Simulation summary

Pt2Si (diplatinum silicide) [P63/mmc, hexagonal] by r²SCAN => E_form -0.44 eV atom⁻¹ [experiment: Pt2Si (I4/mmm): formation enthalpy -190 kJ/mol, or -0.64 eV/atom (298.15 K, calorimetry)]
CaAu6Bi2 [P-3m1, trigonal] by GGA-PBEsol => E_form -0.20 eV atom⁻¹
Sm2Zr3O9 [C2] by r²SCAN => E_form -3.73 eV atom⁻¹
Ni3Be2Si4 [Imm2, orthorhombic] by r²SCAN => E_form -0.33 eV atom⁻¹
Ti5Cu4B8 [Immm] by r²SCAN => E_form -0.79 eV atom⁻¹
rock-salt aluminum nitride by r2SCAN+rVV10 => E_form -1.53 eV atom⁻¹ [experiment: AlN (hexagonal, P63mc): formation enthalpy -318 kJ/mol, or -1.648 eV/atom (298 K)]
BaSrRuH6 [F-43m, cubic] by r²SCAN => E_form -0.67 eV atom⁻¹
CsYHf2O6 [P-4, tetragonal] by r2SCAN0 => E_form -3.48 eV atom⁻¹